Calculated properties

Q: What does PBE+D3(BJ) give for the (010) face of Au₂Ag in Immm (film 10.2 angstroms in thickness)?
A: The density of states within about 0.2 eV of the Fermi level is 0.254 states/eV per atom.

Task: estimate the vdW-DF-cx result for BiLi₂SbO₆ in R3 (remark: doubtful).
Answer: hole mass (harmonic mean over directions) 3.128 m_e

Q: What does AM05 give for NbTaN₂ in P6̄ (remark: doubtful: it includes the strain energy of another functional's geometry)?
A: The formation energy is -1.46 eV/atom.

Q: What does PBE give for a substitutional B impurity at the N site (site 2 of 3) in Ti₄Hf₂C₃N₃ in C2 (1 out of 9)?
A: The density of states within about 0.4 eV of the Fermi level is 0.290 states/eV per atom.

Q: What does r²SCAN+D3(BJ) give for Al₂GaInO₆ in Cm?
A: The mean electron effective mass is 0.32 m_e.

Q: What does PBEsol give for Ga₆In₆P₉Sb₂As in Pm (remark: doubtful: the gap is so narrow that the bands may be crossed or inverted)?
A: The calculated band gap is 0.07 eV.

Q: What does HSE06 give for orthorhombic caesium lead bromide?
A: The calculated smallest direct gap is 3.819 eV.

Q: What does HSE06@PBE give for MgCdTe₂ in I4̄2d?
A: The calculated band gap is 2.16 eV.

Task: estimate the PBE result for a substitutional Mg impurity at the Bi site in BiYNa in I4/mmm (25% Mg doping).
Answer: density of states within about 0.4 eV of the Fermi level 0.661 states/eV per atom

Q: What does rSCAN give for the (110) surface of rock-salt PbSe in Fm-3m (17.6 Å film)?
A: The ionization energy is 4.89 eV.

Task: estimate the PBEsol result for the (100) face of AgLiF₂ in Pmn2₁ (film 4.7 angstroms in thickness).
Answer: calculated band gap 1.72 eV

Task: estimate the WC result for the (110) surface of LiPd2Sb in Fm-3m (9.0 Å film).
Answer: surface energy 0.96 J/m2

Q: What does PBEsol give for a neutral P vacancy in NbP in I41md (36-atom cell, P-rich)?
A: The formation energy is 4.33 eV.

Q: What does PBEsol give for the (100) surface of Ge3Si in C2/m (19.5 Å film, hydrogen-capped)?
A: The surface energy relative to the bulk and H2 molecules is 0.325 J/m².

Task: estimate the HSE06@PBE result for a neutral O interstitial in rutile-type ZrO2 in P42/mnm (24-atom cell).
Answer: calculated widest gap near the Fermi level 5.677 eV and calculated gap between filled and empty levels 5.677 eV
As measured, ZrO2 (phase not stated) has a band gap of 5.8 eV (gate oxide).

Task: estimate the PBE result for the (11-20) surface of ScAlO3 in R-3 (10.2 Å film).
Answer: electron affinity 2.85 eV

Q: What does PBEsol give for the (112̄0) face of NiCo₂Ti₂Si₄ in P3m1 (film 3.7 angstroms in thickness)?
A: The density of states within about 0.2 eV of the Fermi level is 0.661 states/eV per atom.

Q: What does PET-OMAD-S (machine-learned potential) give for a substitutional Cd impurity at the Zn site in L12 Zn₃Nb (1 out of 24)?
A: The substitution energy is 0.65 eV.

Task: estimate the PBE result for δ′-niobium(III) nitride in P6₃/mmc.
Answer: volume 10.7 Å³/atom
As measured, NbN (P63/mmc) has a volume of 10.55 Å³/atom (diffraction).

Task: estimate the LDA result for the (100) face of Sc₅YN₆ in C2/m (film 14.6 angstroms in thickness) (remark: doubtful: it includes the strain energy of another functional's geometry).
Answer: surface energy 3.11 J/m2

Q: What does PBE give for a neutral As-on-In antisite (site 2 of 2) in Ga₂In₂AsSb₃ in R3m (32-site supercell, all Δμ = 0 relative to the elemental phases)?
A: The formation energy is 0.99 eV.

Q: What does PBEsol give for the (100) face of Al₂GaAs₃ in Imm2 (film 4.0 angstroms in thickness)?
A: The mean distance to the nearest neighbour is 2.403 Å, the distance between the film's outermost nuclei is 2.506 Å and the shortest distance between two atoms is 2.403 Å.

Q: What does PBE give for NbTaY₂O₈ in P2?
A: The formation energy is -3.29 eV/atom.

Task: estimate the r2SCAN result for La substituting for Y in YSb in F-43m (1 in 16).
Answer: substitution energy -0.20 eV

Q: What does PBE give for a substitutional Pt impurity at the Fe site in NiFe₂ in I4/mmm (1-in-18 doping, with -2% equibiaxial strain parallel to (001))?
A: The density of states within about 0.4 eV of the Fermi level is 0.856 states/eV per atom, the spin polarisation near the Fermi level is -19.62 %, the net spin moment of the cell is 47.73 μB and the largest spin moment on one atom is 2.509 μB.

Q: What does r2SCAN give for a substitutional Y impurity at the Sc site in AlSc₃ in P6₃/mmc (16.7% Y doping)?
A: The density of states within about 0.4 eV of the Fermi level is 1.231 states/eV per atom.

Task: estimate the PBEsol result for a neutral Si-on-Ge antisite in GeSi₃O₈ in P2/m (48 atoms per supercell).
Answer: mean outward shift of the defect site's first shell of neighbours -0.072 Å and largest shift of a host atom 0.081 Å

Task: estimate the rev-vdW-DF2 result for a neutral C interstitial defect in R8 germanium in R3̄ (32 atoms per supercell).
Answer: density of states within about 0.4 eV of the Fermi level 0.206 states/eV per atom

Task: estimate the GFN1-xTB (tight binding) result for RuNiCo₆Si₁₆ in Fm3̄m.
Answer: shear modulus (Hill average) 31.94 GPa, Young's modulus (Hill average) 89.46 GPa, highest zone-centre vibration of the computed cell 386.1 cm⁻¹ and energy of mixing from Co3NiSi8 and Co3RuSi8 in the Pm-3m structure -0.119 meV/atom

Q: What does LDA give for AlCuCo in F4̄3m (remark: doubtful: it includes the strain energy of another functional's geometry)?
A: The formation energy is 0.19 eV/atom.

Task: estimate the PBE result for the (11-20) surface of Ga3AsSb2 in P3m1 (6.4 Å film).
Answer: mean distance to the nearest neighbour 2.587 Å, distance between the film's outermost nuclei 4.948 Å and shortest distance between two atoms 2.473 Å

Q: What does r2SCAN give for Sb substituting for Si (site 2 of 4) in TiSi4C5 in R3m (1 in 16)?
A: The lattice constant a is 3.136 Å, the lattice constant c is 39.19 Å, the mean distance from the doped site to its 4 nearest neighbours is 2.073 Å and the change in volume per atom is 2.379 %.